CrGaO₅Sr₂ [Ima2, No. 46] by PBE+U => magnetic moment per atom 0.00 μB/atom
AlLa₂O₆Ru [P4/mmm, No. 123], at 3 GPa by PBE (remark: doubtful) => magnetic moment per atom 0.06 μB/atom
FeIr₂Ni [P6̄m2, No. 187] by PBEsol => magnetic moment per atom 0.31 μB/atom
CuFe [I4₁/amd, No. 141] by PBEsol => magnetic moment per atom 1.24 μB/atom; vs experiment: CuFe (alloy, Fm-3m): saturation moment per atom = 1.162 μB (0 K, saturation magnetization)